Relaxed structures from a DFT study of N on O's site in LaAlO3 (R-3c)

They can include metastable forms and reference structures, such as a clean host or a free molecule. Learned potentials proposed many of the starting structures, and made any amorphous part.

A periodic cell (40 Al, 40 La, 1 N and 119 O atoms, charge +3), relaxed in r2SCAN:
200
Lattice="-2.6844 -4.6495 13.1107 8.0532 7.7492 8.7405 -13.4219 1.5498 4.3702" pbc="T T T"
O 1.417 2.246 3.188
La -5.379 0.018 3.268
O -2.81 -0.008 3.341
O -1.334 2.29 3.304
La -0.283 0.141 3.351
Al -8.05 1.579 4.364
Al -2.763 1.6 4.401
O 1.255 0.926 5.425
O -2.631 3.154 5.438
O 2.797 3.212 5.398
La -2.728 -1.548 5.493
O -6.816 0.716 5.542
O -1.467 0.732 5.534
O -4.151 0.936 5.457
O -9.483 1.068 5.493
La -5.385 3.133 5.456
La -0.054 3.151 5.504
O -12.099 0.72 6.06
Al -5.364 0.006 6.56
Al -0.016 0.008 6.562
Al 2.671 4.682 6.571
O -9.198 -0.737 7.52
N -11.656 0.444 7.475
O -3.914 -0.699 7.556
O -9.398 3.596 7.596
O 1.421 3.725 7.638
O -6.663 3.904 7.585
O -1.27 3.955 7.591
O 4.105 3.965 7.591
O -6.574 -0.926 7.681
O -1.249 -0.925 7.682
O -5.45 1.515 7.726
O -0.112 1.522 7.692
La -7.935 1.579 7.671
La -2.703 1.564 7.657
O -3.966 3.761 7.664
O 2.568 6.17 7.731
La 5.323 6.205 7.661
Al -8.03 -1.552 8.74
Al -2.701 -1.539 8.748
Al -0.008 3.111 8.738
Al -5.373 3.122 8.751
Al -10.765 3.255 8.837
O -4.151 -2.144 9.814
O -13.356 0.047 9.791
O -7.971 0.047 9.766
La -5.375 0.009 9.843
La -0.021 0.013 9.83
O -2.61 0.057 9.772
O -9.564 2.179 9.77
O -6.82 2.478 9.829
O -1.433 2.482 9.835
La -2.697 4.646 9.821
O -5.332 4.724 9.758
O 0.111 4.707 9.755
La 2.668 4.658 9.836
O 1.229 7.155 9.841
O 6.597 7.153 9.816
O -4.122 2.301 9.909
O 1.248 2.259 9.883
La -8.017 4.69 9.867
O -1.45 6.915 9.894
O 3.913 6.919 9.911
O -1.477 -2.404 9.953
La -10.758 -0.024 9.97
Al -5.393 -3.084 10.912
Al -8.07 1.548 10.912
Al -2.695 1.56 10.926
Al 2.676 1.554 10.928
Al -5.365 6.208 10.945
Al -0.005 6.199 10.919
Al 5.341 6.203 10.924
O -3.952 -3.816 11.872
O -3.935 5.45 11.916
La -2.677 7.739 11.893
La -13.447 -1.551 12.038
La -8.057 -1.538 12.023
La -2.714 -1.502 12.004
O -9.332 0.647 12.009
O -3.963 0.642 12.013
O 1.414 0.644 12.027
O -6.646 0.848 11.959
O -1.275 0.816 11.95
O -11.996 0.865 11.96
O -8.204 3.076 12.027
La -5.365 3.094 12.02
La -0.007 3.082 11.997
O -1.242 5.24 11.988
O -6.629 5.293 12.034
O 4.12 5.283 12.034
O 1.434 5.495 11.957
O -10.838 -1.56 12.057
O -5.462 -1.59 12.098
O -0.093 -1.59 12.088
O -2.773 3.035 12.103
La -10.762 3.107 12.063
O 2.594 3.064 12.062
O -0.128 7.697 12.112
O -5.364 7.7 12.233
Al -2.818 -4.564 13.051
Al -10.755 0.015 13.132
Al -5.384 0.022 13.115
Al -0.011 0.019 13.108
Al -2.675 4.636 13.084
Al 2.706 4.635 13.095
Al -8.08 4.656 13.103
O -2.572 6.258 14.028
O -2.669 -3.053 14.133
O -7.968 -3.037 14.138
O -5.289 1.618 14.134
O 0.045 1.597 14.138
La 0.149 6.121 14.136
O 2.755 6.239 14.139
O -7.971 6.252 14.144
La -10.744 -3.076 14.2
La -5.438 -3.043 14.198
O -1.425 -0.657 14.209
O -12.201 -0.622 14.183
O -6.81 -0.616 14.206
La -2.695 1.55 14.192
O -10.651 1.598 14.15
La -8.06 1.565 14.205
La 2.674 1.556 14.196
O -9.491 4.018 14.189
O -4.108 4.044 14.208
O 1.268 3.989 14.182
La -5.447 6.146 14.201
O -9.504 -0.827 14.266
O -4.116 -0.789 14.275
O -6.806 3.831 14.253
O -1.427 3.844 14.284
O 3.923 3.812 14.278
Al -2.296 7.589 15.085
Al -13.432 -1.546 15.308
Al -8.078 -1.529 15.301
Al -2.706 -1.536 15.293
Al -5.372 3.11 15.295
Al 0.002 3.094 15.29
O -11.99 -2.253 16.303
O -6.661 -2.235 16.335
O 1.416 2.328 16.294
O -9.318 2.398 16.328
O -3.943 2.374 16.319
O -6.626 7.058 16.318
O -9.319 -2.476 16.38
La -10.738 0.017 16.387
O -8.174 -0.021 16.449
La -5.378 0.013 16.391
La -0.01 0.063 16.384
O -6.632 2.208 16.389
O -1.275 2.215 16.403
La -2.636 4.547 16.408
La -8.072 4.641 16.391
O -5.445 4.647 16.443
La 2.68 4.64 16.398
O -3.935 6.793 16.442
O -14.661 -2.514 16.528
O -2.719 -0.055 16.465
O -0.044 4.588 16.459
O 5.261 4.602 16.466
Al -2.692 1.542 17.494
Al -8.066 1.568 17.484
Al 2.666 1.555 17.495
Al -5.453 6.203 17.54
O -10.625 -1.46 18.476
La -13.446 -1.437 18.524
O -2.624 3.149 18.514
O -7.964 3.155 18.51
O 2.737 3.18 18.47
O -1.463 5.578 18.53
O -6.812 0.729 18.632
O -4.125 0.908 18.561
O -9.489 0.951 18.603
O 1.243 0.962 18.597
La -5.386 3.105 18.576
La -0.003 3.118 18.593
O -6.843 5.579 18.575
O -12.175 0.746 18.662
O -1.442 0.738 18.657
O -4.154 5.374 18.652
O 1.221 5.382 18.677
Al -10.753 -0.004 19.668
Al -5.393 0.018 19.672
Al -8.072 4.644 19.665
Al -2.705 4.655 19.664
La -8.062 1.545 20.747
O -6.636 3.947 20.695
O -1.261 3.96 20.685
O -5.478 1.527 20.812
La -2.695 1.568 20.77
O -9.321 3.704 20.767
O 1.427 3.731 20.773
O -3.948 3.752 20.78
O -10.854 1.448 20.894
Al -5.385 3.11 21.835
Al -0.02 3.114 21.858
La -8.083 4.656 22.9
O -5.314 4.691 22.908
O -6.815 2.488 22.954
O -9.489 2.331 23.084

A periodic cell (16 Al, 16 La, 1 N and 47 O atoms, charge +3), relaxed in r2SCAN:
80
Lattice="-5.3688 3.0997 8.7405 -5.3688 -3.0997 -8.7405 0 -6.1993 8.7405" pbc="T T T"
La -5.483 -3.122 -5.471
O -6.637 -2.305 -3.354
O -3.966 -2.605 -3.3
O -5.459 -4.758 -3.158
Al -5.385 -3.127 -2.17
O -5.31 -1.489 -1.178
La -5.387 -6.217 -1.088
O -6.804 -3.731 -1.081
La -8.027 -1.563 -1.108
O -4.12 -3.911 -0.976
La -2.697 -1.544 -0.972
Al -8.03 -4.69 0.007
Al -10.722 -0.004 0.009
Al -5.367 -0.006 0.022
O -6.59 -5.462 0.952
O -3.933 -0.803 1.034
La -5.355 -3.162 1.058
O -2.657 -3.167 1.139
O -6.653 -0.916 1.113
O -1.231 -0.925 1.089
O -9.25 -0.744 1.067
O -5.356 -7.832 1.211
O -3.902 -5.545 1.172
O -8.069 -3.26 1.221
Al -8.023 -1.716 2.095
Al -5.389 -6.202 2.194
Al -2.626 -1.599 2.173
O -6.844 -6.857 3.245
O -5.439 -4.553 3.176
La -5.119 -0.144 3.213
O -2.608 0.013 3.207
La -8.057 -4.712 3.288
La -2.755 -4.571 3.279
O -1.369 -2.351 3.342
O -4.02 -2.324 3.264
O -9.402 -2.074 3.319
O -6.783 -2.164 3.402
N -7.159 1.125 3.432
O -4.224 -6.924 3.467
Al -5.381 -3.095 4.379
Al -2.692 1.541 4.382
Al -3.076 -7.586 4.599
O -6.72 0.818 4.839
O -1.297 -4.054 5.429
O -9.342 -3.888 5.381
O -3.993 -3.933 5.379
O -8.09 -6.254 5.547
La -5.505 -6.119 5.533
O -6.684 -3.951 5.472
La -8.048 -1.656 5.515
La -2.636 -1.596 5.489
O -3.94 0.624 5.5
O -5.344 -1.602 5.551
O -2.734 -6.292 5.68
Al -8.08 -4.65 6.558
Al -2.692 -4.66 6.582
Al -5.237 -0.087 6.633
O -2.641 -3.034 7.528
O -6.819 -0.603 7.5
O -5.371 1.595 7.487
O -9.461 -5.332 7.648
O -8.034 -3.073 7.604
O -6.785 -5.446 7.715
O -4.098 -5.289 7.696
La -5.325 -3.134 7.659
O -1.399 -5.409 7.771
O -4.099 -0.805 7.824
Al -8.042 -1.557 8.734
La -8.05 -4.623 9.707
O -6.565 -2.292 9.685
La -2.641 -4.65 9.815
O -3.886 -2.52 9.845
O -5.425 -4.724 9.925
La -5.372 -0.044 9.86
Al -5.295 -3.113 10.873
O -5.299 -1.496 11.909
O -6.819 -3.672 11.959
O -4.136 -3.917 12.139
Al -5.368 -0.012 13.121
La -5.327 -3.063 14.22

A periodic cell (40 Al, 40 La, 1 N and 119 O atoms, charge +3), relaxed in r2SCAN:
200
Lattice="-2.6844 -4.6495 13.1107 8.0532 7.7492 8.7405 -13.4219 1.5498 4.3702" pbc="T T T"
Al 0.007 0.006 0.011
O -2.691 0.08 3.134
La -0.134 -0.019 3.25
O 1.183 2.436 3.451
Al -8.05 1.543 4.359
Al -2.701 1.543 4.363
O -6.639 0.69 5.35
O -1.294 0.71 5.346
O -3.957 0.638 5.43
La -5.341 3.106 5.433
O -9.351 0.648 5.466
O -11.951 0.813 5.471
La -0.158 3.187 5.527
O -8.023 3.005 5.564
O -2.684 3.015 5.589
O 2.69 3.006 5.695
Al -5.302 -0.051 6.521
Al -0.017 -0.022 6.561
Al 2.668 4.665 6.583
O -5.32 1.607 7.515
O 0.014 1.648 7.494
O -6.705 -0.756 7.638
La -7.787 1.405 7.564
O -9.492 3.993 7.608
La 5.36 6.201 7.646
O -4.052 -0.733 7.745
O -1.395 -0.659 7.673
La -2.687 1.529 7.656
O -1.403 3.938 7.745
O -4.095 3.992 7.657
O 1.275 4.02 7.699
O -9.45 -0.608 7.759
N -9.878 2.59 7.787
O -6.777 3.908 7.756
O 3.973 3.972 7.786
Al -2.674 -1.57 8.733
Al -5.354 3.099 8.741
Al -0.007 3.101 8.746
Al -11.111 3.29 8.956
O -9.441 2.278 9.192
O -1.283 -2.403 9.716
O -3.969 2.255 9.719
O 1.391 2.253 9.735
O -1.298 6.908 9.729
O 4.077 6.884 9.713
O -3.974 -2.445 9.813
La -5.308 -0.042 9.832
La -0.012 -0.018 9.836
O -12.046 2.086 9.777
O -6.652 2.189 9.825
O -1.283 2.183 9.798
La -2.679 4.649 9.826
La -7.994 4.7 9.839
La 2.674 4.655 9.843
O -3.976 6.869 9.826
O 1.386 6.856 9.808
O 6.781 6.855 9.819
La -10.743 -0.1 9.868
O -7.997 -0.07 9.94
O -5.365 4.559 9.948
O -13.438 -0.125 9.985
O -2.678 -0.105 9.959
O -0.015 4.549 9.973
Al -2.675 1.541 10.918
Al -5.353 6.194 10.929
Al -0.002 6.192 10.923
Al 5.363 6.179 10.912
Al -7.926 1.477 10.987
O -8.154 3.175 11.77
O -10.77 -1.473 11.898
O -5.389 -1.467 11.882
O -0.029 -1.498 11.92
O -9.481 0.927 11.881
O -2.68 3.179 11.872
O 2.669 3.171 11.898
O -5.337 7.815 11.946
O -0.01 7.83 11.898
La -8.033 -1.591 12.018
La -2.691 -1.562 12.013
O -4.083 0.886 12.023
O 1.294 0.853 12.012
La -5.323 3.098 12.008
La 0.004 3.077 12.01
O -6.769 5.517 12.014
O -1.392 5.545 12.048
O 3.991 5.51 12.021
La -2.67 7.74 11.977
La 2.693 7.738 12.002
O -4.069 -3.819 12.123
O -12.142 0.841 12.142
O -1.391 0.823 12.128
La -10.761 3.097 12.143
O -4.076 5.462 12.116
O 1.303 5.483 12.116
O -6.757 0.837 12.192
Al -10.739 -0.001 13.092
Al -5.356 -0.011 13.121
Al 0.01 -0.006 13.11
Al -8.064 4.646 13.093
Al -2.679 4.62 13.094
Al 2.701 4.632 13.102
O -9.308 -0.813 14.036
O -6.663 3.77 14.036
O -3.958 -0.85 14.062
O -1.289 3.784 14.078
O 4.08 3.783 14.09
La -5.377 -3.096 14.187
O -12.007 -0.879 14.207
O -6.635 -0.911 14.201
O -1.269 -0.886 14.226
La -8.041 1.549 14.24
La -2.695 1.539 14.182
La 2.689 1.546 14.201
O -3.974 3.723 14.157
O -9.338 3.756 14.176
O 1.395 3.777 14.193
La 0.043 6.15 14.16
La -5.402 6.176 14.165
La 5.376 6.172 14.202
O -8.037 -3.195 14.315
O -2.669 -3.179 14.331
O -10.685 1.472 14.29
O 0.042 1.459 14.316
O -2.701 6.043 14.325
O -8.001 6.093 14.33
O 2.728 6.09 14.302
O -5.337 1.44 14.352
Al -2.652 7.589 15.199
Al -13.418 -1.562 15.27
Al -8.05 -1.558 15.281
Al -2.716 -1.538 15.297
Al -10.732 3.093 15.311
Al -5.362 3.099 15.279
Al 0 3.105 15.281
O -5.354 4.789 16.205
O -8.066 0.089 16.252
O -2.753 0.109 16.253
O -0.065 4.744 16.254
O 5.358 4.715 16.259
O -14.81 -2.232 16.401
O -9.465 -2.209 16.367
O -4.13 -2.204 16.383
La -10.724 -0.002 16.363
La -5.381 0.003 16.376
La -0.051 0.091 16.369
O -1.384 2.399 16.388
O 3.967 2.393 16.391
O -6.762 2.461 16.39
La -8.053 4.649 16.394
La -2.683 4.579 16.393
La 2.693 4.63 16.385
O -4.012 7.239 16.443
O -12.14 -2.279 16.491
O -6.793 -2.276 16.51
O -9.443 2.386 16.497
O -4.077 2.434 16.515
O 1.283 2.39 16.495
O -6.739 7.057 16.491
Al 2.672 1.538 17.48
Al -8.045 1.556 17.48
Al -2.699 1.553 17.482
Al -5.364 6.207 17.475
Al 0.007 6.187 17.478
La -13.426 -1.519 18.429
O -12.002 0.69 18.443
O -6.658 0.708 18.449
O -3.964 5.356 18.434
O -1.312 0.679 18.455
O -6.656 5.287 18.53
O 1.383 5.332 18.461
O -9.317 0.666 18.555
O -3.999 0.692 18.572
O 1.378 0.653 18.557
La -5.379 3.099 18.577
La 0.002 3.106 18.576
O -1.299 5.347 18.557
O -8.028 2.999 18.698
O -2.639 3.015 18.687
O 2.703 2.998 18.693
Al -10.673 -0.01 19.603
Al -5.404 0.018 19.678
Al -8.052 4.63 19.659
Al -2.684 4.635 19.663
Al 2.689 4.633 19.659
O -5.406 1.637 20.642
O -0.026 1.657 20.616
O -10.803 1.573 20.654
La -8.042 1.557 20.76
La -2.685 1.565 20.773
O -4.079 3.968 20.754
O 1.298 3.976 20.773
La -5.379 6.178 20.758
O -6.766 3.939 20.872
O -1.387 3.955 20.863
Al -5.372 3.097 21.845
Al -0.001 3.091 21.846
O -9.347 2.254 22.847
La -8.058 4.637 22.943
La -2.674 4.649 22.935
O -5.343 4.558 23.056

A periodic cell (40 Al, 40 La and 120 O atoms), relaxed in r2SCAN:
200
Lattice="-2.6844 -4.6495 13.1107 8.0532 7.7492 8.7405 -13.4219 1.5498 4.3702" pbc="T T T"
O -2.757 0.101 3.133
La 0.005 -0.003 3.274
O 1.332 2.462 3.386
Al -8.05 1.551 4.365
Al -2.682 1.551 4.365
O -6.696 0.64 5.347
O -1.326 0.64 5.346
O -9.379 0.707 5.425
O -4.011 0.712 5.429
La -2.684 -1.544 5.456
La -5.365 3.105 5.456
La 0.005 3.104 5.455
O -7.977 3 5.6
O -2.605 3.002 5.597
O 2.761 3 5.6
Al -10.735 0.002 6.551
Al -5.366 0.002 6.551
Al 0.004 0.001 6.551
Al 2.688 4.651 6.551
O -10.807 1.653 7.5
O -5.442 1.651 7.503
O -0.07 1.652 7.501
La -8.048 1.548 7.645
La -2.677 1.55 7.643
La 5.373 6.197 7.645
O -6.721 -0.708 7.674
O -1.351 -0.705 7.676
O -9.408 3.947 7.673
O -4.042 3.945 7.669
O 1.325 3.949 7.669
O -9.405 -0.637 7.756
O -4.035 -0.635 7.754
O -6.724 4.011 7.759
O -1.357 4.01 7.759
O 4.011 4.01 7.761
Al -8.049 -1.548 8.736
Al -2.681 -1.548 8.736
Al -10.734 3.101 8.736
Al -5.365 3.101 8.735
Al 0.004 3.102 8.735
O -1.327 -2.46 9.717
O -9.377 2.19 9.715
O -4.006 2.192 9.713
O 1.364 2.193 9.712
O -1.321 6.843 9.712
O 4.044 6.839 9.714
O -4.011 -2.391 9.796
La -10.737 0.005 9.826
La -5.365 0.006 9.826
La 0.004 0.004 9.827
O -12.063 2.257 9.795
O -6.692 2.26 9.801
O -1.32 2.255 9.801
La -8.051 4.653 9.826
La -2.68 4.655 9.826
La 2.681 4.653 9.829
O -4.004 6.907 9.803
O 1.363 6.905 9.8
O 6.729 6.909 9.799
O -13.345 -0.1 9.971
O -7.974 -0.098 9.969
O -2.606 -0.099 9.97
O 0.077 4.55 9.97
O -5.289 4.552 9.968
Al -5.366 -3.098 10.921
Al -8.049 1.551 10.921
Al -2.68 1.551 10.921
Al -5.365 6.2 10.921
Al 0.002 6.201 10.92
Al 5.371 6.201 10.921
O -10.811 -1.449 11.873
O -5.439 -1.448 11.872
O -0.073 -1.448 11.874
O -8.127 3.201 11.874
O -2.754 3.202 11.872
O 2.613 3.2 11.875
O -5.442 7.85 11.873
O -0.07 7.851 11.871
La -8.047 -1.551 12.015
La -2.678 -1.552 12.016
O -9.406 0.842 12.043
O -4.038 0.846 12.043
O 1.328 0.845 12.04
La -10.732 3.098 12.015
La -5.361 3.099 12.015
La 0.007 3.099 12.017
O -6.729 5.495 12.037
O -1.359 5.499 12.041
O 4.013 5.494 12.04
La -2.68 7.748 12.014
La 2.689 7.747 12.017
O -4.035 -3.736 12.125
O -12.089 0.913 12.125
O -6.721 0.913 12.127
O -1.354 0.912 12.128
O -4.043 5.559 12.131
O 1.328 5.56 12.129
Al -10.735 0.001 13.106
Al -5.365 0.002 13.106
Al 0.004 0.002 13.106
Al -8.05 4.651 13.107
Al -2.681 4.651 13.107
Al 2.688 4.652 13.107
O -9.38 -0.91 14.087
O -4.009 -0.91 14.086
O -6.688 3.743 14.081
O -1.319 3.743 14.081
O 4.048 3.743 14.083
O -4.01 8.388 14.086
La -10.736 -3.095 14.196
La -5.368 -3.097 14.197
O -12.064 -0.839 14.168
O -6.694 -0.842 14.167
O -1.323 -0.841 14.17
La -8.049 1.555 14.195
La -2.682 1.555 14.196
La 2.687 1.556 14.196
O -9.372 3.806 14.175
O -4.003 3.804 14.173
O 1.366 3.807 14.174
La -5.369 6.204 14.196
La 0 6.204 14.198
O -7.976 -3.199 14.341
O -2.605 -3.198 14.339
O -10.658 1.452 14.338
O -5.291 1.451 14.341
O 0.079 1.452 14.339
O -7.973 6.101 14.339
O -2.607 6.101 14.34
O 2.764 6.102 14.339
Al -13.419 -1.548 15.291
Al -8.05 -1.549 15.291
Al -2.68 -1.549 15.291
Al -10.734 3.101 15.291
Al -5.365 3.102 15.291
Al 0.003 3.101 15.291
O -8.124 0.102 16.242
O -2.758 0.101 16.243
O -5.44 4.752 16.242
O -0.072 4.75 16.244
O 5.298 4.752 16.241
O -14.774 -2.258 16.414
O -9.404 -2.256 16.417
O -4.037 -2.258 16.413
La -10.731 -0.001 16.383
La -5.363 -0.003 16.384
La 0.007 -0.001 16.384
O -6.728 2.399 16.41
O -1.359 2.396 16.408
O 4.01 2.398 16.411
La -8.048 4.648 16.386
La -2.68 4.649 16.385
La 2.688 4.649 16.386
O -4.039 7.046 16.415
O -12.088 -2.186 16.495
O -6.72 -2.186 16.495
O -9.411 2.46 16.5
O -4.043 2.459 16.501
O 1.326 2.459 16.501
O -6.724 7.11 16.498
Al -16.103 -3.099 17.476
Al -8.05 1.551 17.476
Al -2.681 1.551 17.476
Al 2.688 1.551 17.477
Al -5.366 6.201 17.477
O -12.059 0.642 18.454
O -6.688 0.644 18.452
O -1.319 0.643 18.451
O -9.374 0.705 18.541
O -4.003 0.707 18.544
O 1.366 0.703 18.543
O -4.008 5.29 18.454
O 1.359 5.289 18.457
O -6.691 5.355 18.541
O -1.324 5.36 18.54
La -13.419 -1.545 18.565
La -5.37 3.105 18.566
La 0.002 3.104 18.567
O -7.977 3.001 18.71
O -2.604 3.002 18.709
O 2.763 3.001 18.71
Al -10.733 0.001 19.662
Al -5.365 0.001 19.661
Al -8.051 4.651 19.661
Al -2.682 4.652 19.661
O -10.808 1.652 20.612
O -5.441 1.651 20.613
O -0.071 1.652 20.612
La -8.048 1.549 20.755
La -2.681 1.549 20.753
O -4.041 3.944 20.78
O 1.331 3.945 20.785
La -5.365 6.197 20.758
O -6.725 4.009 20.869
O -1.355 4.011 20.867
Al -5.365 3.101 21.847
Al 0.003 3.101 21.847
O -9.372 2.193 22.821
La -8.052 4.654 22.937
O -5.289 4.552 23.078

A periodic cell (16 Al, 16 La, 1 N and 47 O atoms, charge +2, atomic moments summing to 0.8 μB), relaxed in r2SCAN with forces of up to 0.15 eV/Å left:
80
Lattice="-5.3688 3.0997 8.7405 -5.3688 -3.0997 -8.7405 0 -6.1993 8.7405" pbc="T T T"
La -5.574 -3.022 -5.338
O -5.431 -4.588 -3.357
O -4.098 -2.259 -3.323
O -6.786 -2.258 -3.177
Al -5.375 -3.099 -2.183
O -3.975 -3.927 -1.213
La -8.03 -1.558 -1.155
La -5.409 -6.154 -1.101
O -6.667 -3.913 -1.06
La -2.727 -1.552 -1.126
O -5.288 -1.61 -1.019
Al -2.686 -4.618 -0.019
Al -5.365 0 0
O -8.256 -2.951 0.908
O -5.502 -7.656 0.963
O -4.076 -5.353 1.046
O -2.732 -3.008 0.975
La -5.305 -3.117 1.07
O -6.698 -0.78 1.107
O -1.249 -0.707 1.136
O -6.775 -5.266 1.241
O -3.998 -0.672 1.171
O -8.954 -0.239 2.087
Al -5.378 -6.185 2.182
Al -7.906 -1.771 2.21
Al -2.66 -1.552 2.179
O -4.005 -7.031 3.137
O -6.602 -2.53 3.123
O -1.274 -2.384 3.164
N -8.107 -0.079 3.222
O -6.712 -7.006 3.307
La -8.062 -4.71 3.314
La -2.705 -4.625 3.284
O -9.267 -2.475 3.34
O -3.959 -2.389 3.288
La -5.296 -0.015 3.259
O -5.259 -4.748 3.41
O -2.675 -0.06 3.379
Al -2.742 -7.673 4.359
Al -5.366 -3.121 4.366
Al -0.003 -3.108 4.377
O -2.791 -6.1 5.342
O -5.485 -1.477 5.321
O -8.168 -6.148 5.412
O -6.789 -3.841 5.436
O -1.434 -3.791 5.428
O -4.123 0.848 5.445
La -5.38 -6.159 5.478
La -8.063 -1.621 5.525
La -2.708 -1.584 5.48
O -6.811 0.834 5.541
O -9.502 -3.85 5.647
O -4.098 -3.763 5.601
Al -2.708 -4.632 6.543
Al -5.384 -0.007 6.546
Al -8.071 -4.667 6.581
O -1.331 -5.517 7.462
O -3.992 -0.896 7.486
O -6.677 -5.503 7.552
O -3.992 -5.472 7.649
La -5.357 -3.096 7.639
O -7.984 -3.131 7.705
O -6.661 -0.818 7.662
O -9.303 -5.543 7.836
O -2.606 -3.171 7.767
O -5.243 1.494 7.838
Al -0.133 -6.106 8.64
Al -2.705 -1.533 8.736
O -5.434 -4.576 9.736
La -2.725 -4.609 9.82
La -8.004 -4.475 9.773
O -4.084 -2.26 9.819
La -5.429 -0.061 9.839
O -6.762 -2.224 9.939
Al -5.377 -3.1 10.927
O -4.002 -3.95 11.91
O -6.679 -3.967 12.024
O -5.334 -1.636 12.125
Al -2.738 -4.632 13.13
La -5.405 -3.096 14.149

A periodic cell (40 Al, 40 La, 1 N and 119 O atoms, charge +2, atomic moments summing to 0.8 μB), relaxed in r2SCAN:
200
Lattice="-2.6844 -4.6495 13.1107 8.0532 7.7492 8.7405 -13.4219 1.5498 4.3702" pbc="T T T"
O 1.412 2.387 3.171
La -5.367 0.019 3.273
O -1.293 2.236 3.31
O -2.738 -0.041 3.375
La -0.22 0.072 3.428
Al -8.055 1.559 4.374
Al -2.736 1.589 4.398
O 1.217 0.946 5.441
O -2.661 3.18 5.392
O 2.736 3.186 5.383
O -9.455 0.873 5.46
O -4.135 0.938 5.454
La -5.379 3.124 5.457
La -0.025 3.153 5.481
O -6.788 0.795 5.576
O -1.46 0.762 5.578
O -11.709 1.294 6.442
Al -5.356 0.013 6.56
Al -0.006 0.01 6.585
Al 2.68 4.664 6.564
O -3.912 -0.754 7.525
O -6.631 3.855 7.523
N -10.88 1.472 7.592
La -7.983 1.563 7.647
O -9.332 3.717 7.644
O -1.254 3.907 7.55
O 4.117 3.911 7.551
O -6.591 -0.91 7.67
O -1.235 -0.917 7.695
O -0.053 1.499 7.743
La -2.692 1.565 7.66
O 1.43 3.746 7.66
O -3.944 3.757 7.675
O 2.65 6.147 7.748
La 5.328 6.196 7.654
O -5.397 1.488 7.763
Al -5.374 3.12 8.746
Al -0.004 3.114 8.742
Al -10.791 3.184 8.749
Al -2.689 -1.537 8.752
O -8.035 0.072 9.715
O -2.664 0.085 9.741
O 0.04 4.729 9.745
O 5.412 4.734 9.745
O -5.388 4.751 9.718
O -4.135 -2.162 9.81
La -5.375 0.011 9.835
La -0.001 0.018 9.84
O -13.378 0.068 9.766
O -6.824 2.474 9.81
O -1.441 2.484 9.82
La -8.048 4.667 9.847
La -2.691 4.657 9.825
La 2.678 4.658 9.836
O 1.275 7.117 9.828
La -10.744 -0.048 9.903
O -9.551 2.254 9.852
O 1.247 2.327 9.935
O -1.42 6.981 9.929
O 3.988 6.997 9.921
O 6.746 7.12 9.875
O -6.808 -2.29 9.975
O -1.466 -2.346 9.991
O -4.125 2.36 9.961
Al -5.385 -3.081 10.909
Al -8.072 1.55 10.903
Al -2.686 1.574 10.929
Al 2.683 1.568 10.924
Al -5.356 6.211 10.949
Al 0.012 6.21 10.921
Al 5.372 6.203 10.933
O -11.977 0.815 11.912
O -6.632 0.786 11.903
O -1.257 0.782 11.892
O -3.944 5.378 11.872
O 1.431 5.439 11.92
La -13.428 -1.551 12.024
La -8.051 -1.539 12.027
La -2.7 -1.484 12.012
O -9.309 0.648 12.025
O -3.944 0.664 12.035
O 1.433 0.669 12.038
La -10.75 3.107 12.018
La -5.372 3.101 12.017
La -0.006 3.119 12.007
O -6.622 5.314 12.044
O -1.256 5.322 12.039
O 4.118 5.303 12.029
La -2.644 7.751 11.95
O -10.779 -1.587 12.09
O -5.382 -1.614 12.132
O -2.685 3.034 12.141
O -8.127 3.053 12.072
O 2.658 3.051 12.106
O -0.01 7.7 12.099
O -5.266 7.695 12.279
Al -2.802 -4.537 13.018
Al -10.744 0.016 13.117
Al -5.376 0.019 13.115
Al -0.005 0.056 13.101
Al -8.07 4.66 13.106
Al -2.696 4.666 13.104
Al 2.694 4.655 13.103
O -2.789 6.35 14.026
O -8.014 -3.022 14.12
O -2.707 -3.007 14.075
O -10.702 1.625 14.118
O -5.352 1.631 14.108
O -0.021 1.666 14.085
O 2.716 6.28 14.102
La -10.727 -3.082 14.206
La -5.402 -3.05 14.217
O -12.185 -0.632 14.175
O -6.808 -0.63 14.189
O -1.428 -0.627 14.173
La -8.058 1.564 14.197
La -2.695 1.571 14.21
La 2.68 1.569 14.195
O -9.49 4.025 14.182
O -4.119 4.01 14.193
O 1.265 4.013 14.191
La -5.424 6.129 14.227
La 0.077 6.191 14.162
La 5.344 6.181 14.231
O -9.497 -0.776 14.306
O -4.122 -0.746 14.321
O -6.807 3.882 14.295
O 3.943 3.885 14.31
O -1.433 3.971 14.347
Al -13.421 -1.538 15.303
Al -8.064 -1.531 15.301
Al -2.691 -1.528 15.292
Al -5.379 3.099 15.3
Al 0.001 3.117 15.299
Al -2.519 7.56 15.314
O 1.428 2.274 16.248
O -1.178 6.871 16.243
O -11.992 -2.306 16.284
O -6.635 -2.292 16.29
O -9.306 2.348 16.281
O -3.95 2.344 16.295
O -6.621 6.998 16.307
O -9.309 -2.444 16.406
La -10.718 0.03 16.374
La -5.371 0.019 16.395
La -0.014 0.045 16.401
O -6.629 2.199 16.401
O -1.27 2.215 16.401
La -2.68 4.593 16.428
La -8.063 4.651 16.4
La 2.678 4.651 16.389
O -3.882 6.8 16.408
O -14.644 -2.482 16.539
O -13.434 -0.03 16.467
O -8.105 -0.046 16.479
O -2.726 -0.04 16.48
O 0.036 4.546 16.529
O -5.422 4.595 16.477
O 5.335 4.591 16.488
Al -8.058 1.566 17.482
Al -2.694 1.555 17.49
Al 2.681 1.562 17.489
Al -5.363 6.204 17.488
Al 0.026 6.184 17.487
O 2.672 3.203 18.436
O -10.729 -1.452 18.465
La -13.364 -1.381 18.508
O -8.019 3.18 18.48
O -2.657 3.162 18.5
O -9.489 0.932 18.571
O -4.123 0.917 18.567
O 1.258 0.93 18.577
La -5.382 3.108 18.578
La 0.003 3.114 18.589
O -6.801 5.57 18.57
O -1.437 5.556 18.559
O -12.165 0.844 18.705
O -6.809 0.782 18.681
O -1.433 0.775 18.679
O -4.127 5.41 18.688
Al -10.731 0.019 19.676
Al -5.38 0.017 19.675
Al -2.689 4.648 19.678
Al -8.053 4.654 19.664
O 4.085 3.855 20.578
O -6.627 3.893 20.665
O -1.259 3.899 20.669
La -8.053 1.552 20.756
La -2.687 1.568 20.768
O -9.304 3.74 20.779
O -3.941 3.759 20.79
O 1.427 3.753 20.768
O -10.738 1.459 20.912
O -5.414 1.502 20.855
Al -5.372 3.111 21.85
Al 0.004 3.115 21.854
La -8.061 4.657 22.888
O -5.36 4.721 22.879
O -6.8 2.478 22.954
O -9.468 2.406 23.13
